Simulation summary

* ilmenite-type MgGeO3: r2SCAN+D3(BJ) (remark: without LO-TO splitting) top zone-centre optical mode 722 cm-1; vs observed: highest zone-centre phonon 719 cm⁻¹ (powder, 293 K, Raman spectroscopy)
* NaAlAsH (P63mc), at 9 GPa: PET-MAD-S 1.6 (machine-learned potential) (remark: without LO-TO splitting) top zone-centre optical mode 1807 cm-1
* SnCa3Se4 (Cmmm): PET-OMAD-S (machine-learned potential) (remark: without LO-TO splitting) top zone-centre optical mode 230 cm-1
* Rb2NaAgTiSe4 (C222): r2SCAN+D3(BJ)-ATM (remark: without LO-TO splitting) top zone-centre optical mode 334 cm-1